Computed values

HgGeSe [#156] was studied in rSCAN (remark: doubtful: it includes the strain energy of another functional's geometry), where its formation energy per atom equals -0.08 eV per atom. Within r2SCAN, BaVF6 [#166] (remark: doubtful) is found to have a harmonic mean of the directional hole effective masses of 8.325 m₀. Li3AcAs2 [#164] was studied in MGGAC, where its harmonic mean of the directional hole effective masses equals 0.412 m₀. UCo5Si3 [#123] ((001) plane strained biaxially by +1.5%) was studied in r²SCAN-L, where its calculated E_g equals 0.00 eV. Within BEEF-vdW, TiMnAu6 [#12] is found to have a net magnetization of 0.57 μB/atom. orpiment (As2S3) [P21/c] (-1.2% uniaxial strain along [001]) was studied in GW (G0W0 from HSE06), where its calculated lowest direct bandgap equals 3.305 eV. Experimentally, unstrained As2S3 (phase not stated) has a smallest direct gap of 2.9 eV (single crystal, optical absorption and reflectivity). Within SCAN+rVV10, Al5As3Se3 [#25] (remark: doubtful) is found to have an electron effective mass of 0.34 m₀. Within PBEsol+DMFT, MnC18N5H16O4 [P-1] (+3% uniaxial strain along [001]) is found to have a highest long-lived on-site d-electron moment in the paramagnetic (PM) phase of 3.851 μB and a maximum equal-time d-shell moment of 3.945 μB. C6H3I2NSe3 [P-1] was studied in LDA (remark: doubtful), where its harmonic mean of the directional hole effective masses equals 2.001 m₀. PICl6 [#113] (pressurized to 8 GPa) was studied in r²SCAN+D3(BJ), where its calculated lowest direct bandgap equals 3.087 eV. ε-Ag3Sn ((100) plane strained biaxially by +1%) was studied in r2SCAN, where its V/N equals 19.0 A^3/atom. Experimentally, unstrained Ag3Sn (Pmmn) has a volume of 18.49 Å³/atom (diffraction). MgZn6Te7 [#160] ((11-20) plane strained biaxially by +0.75%) was studied in PBEsol, where its V/N equals 28.9 A^3/atom. W3Cr2 [#123] was studied in HSE06, where its density of states within about 0.2 eV of the Fermi energy equals 0.242 states/eV per atom. Within GW (G0W0 from HSE06), wolframite-type ScTaO4 (uniaxial strain ∥ [010]: -2.4%) is found to have a calculated E_g of 6.47 eV. Within MACE-MPA-0 (machine-learned potential), Sc5NbRu8In2 [#10] is found to have an arithmetic mean of the Voigt and Reuss shear moduli of 74.19 GPa, an E_Hill of 191.5 GPa, a Poisson's ratio (Voigt–Reuss–Hill average) of 0.291, a longitudinal wave velocity of the polycrystalline aggregate of 5.445 km/s, a transverse elastic wave velocity in the polycrystal of 2.957 km/s and an elastic-constant Debye temperature T_D of 385.2 K. Within WC, D03 Fe3Al ((111) plane strained biaxially by -2%) is found to have a density of states within about 0.2 eV of the Fermi energy of 0.834 states/eV per atom, a Fermi-surface average of v_F of 2.512 10⁵ m/s, a spin polarisation near the Fermi level of -37.60 % and a largest local spin magnetic moment μ_spin of 2.281 μB. When unstrained Fe3Al (D03, Fm-3m) is measured, the ordered moment is 1.46 μB (for Fe, Fe1 site). Within rVV10, As2O3 [#160] (uniaxial strain ∥ [1-100]: -2%) (remark: doubtful: it relaxed to a cell whose proportions differ from the given one's by over 8%) is found to have a V/N of 17.9 A^3/atom. As measured, unstrained As2O3 (P21/c) has a volume of 15.74 Å³/atom (diffraction). HfTaGaC [P-3m1] was studied in PET-MAD-S 1.6 (machine-learned potential), where its arithmetic mean of the Voigt and Reuss shear moduli equals 105.4 GPa, its E_Hill equals 259.5 GPa, its C11 equals 277.1 GPa, its C12 equals 83.71 GPa, its C13 equals 107.0 GPa and its C33 equals 300.9 GPa. YbCo2Ga2 [#139] (-3% biaxial (001) strain at constant perpendicular cell length) was studied in MN12-SX, where its density of states within about 0.2 eV of the Fermi energy equals 0.490 states/eV per atom. In3BP4 [#44] was studied in PBEsol, where its density of states within about 0.2 eV of the Fermi energy equals 0.096 states/eV per atom. Within r²SCAN-L, Pb2NbTaO6 [#123] (pressurized to 8 GPa) is found to have a V/N of 13.0 A^3/atom. Within LDA+U, LiBiO2 [P63/mmc] is found to have an electron effective mass of 0.42 m₀. Within HSE06+BSE, Li9NS3 [#221] is found to have an optical reflectance for 589 nm light of 15.38 % and a RI at 589 nm of 2.291. Within r²SCAN+D3(BJ), C5H4N2Se2 [#11] ((010) plane strained biaxially by +1%) is found to have a lattice parameter a of 6.876 Å, a cell length b of 5.605 Å, a unit-cell parameter c of 8.283 Å, a D_calc of 2.666 g cm⁻³, an average distance from each atom to its closest neighbor of 1.259 Å and a shortest H–neighbor distance in the first coordination shell of 1.025 Å. Within r2SCAN, HfZrCu2Ga2 [#187] (ordering with P-6m2 symmetry, 25% of pairs unlike) is found to have a calculated E_g of 0.00 eV. MgZn2SeTe2 [P3m1] was studied in HSE06, where its electron effective mass equals 0.15 m₀. Within r2SCAN, Al5PtNi2 [#139] is found to have a density of states within about 0.2 eV of the Fermi energy of 0.229 states/eV per atom. Within PBEsol, TiPd2Ag4 [#12] (pressurized to 5 GPa) is found to have a density of states within about 0.2 eV of the Fermi energy of 0.472 states/eV per atom. Cu2CdGeSe4 [#1] was studied in WC (remark: doubtful: it includes the strain energy of another functional's geometry), where its relative energy vs. I-42m ordering equals 11.80 meV/atom. Fe2Co9Pd [#156] was studied in LDA (remark: doubtful: it includes the strain energy of another functional's geometry), where its formation energy per atom equals 0.09 eV per atom. Ga4Al2N5P [Cm] (at 2 GPa) was studied in HSE06, where its calculated E_g equals 1.07 eV. Pd2Se3 [#166] (at the lattice parameters of Pd2Te3) was studied in rev-vdW-DF2, where its density of states within about 0.2 eV of the Fermi energy equals 0.428 states/eV per atom.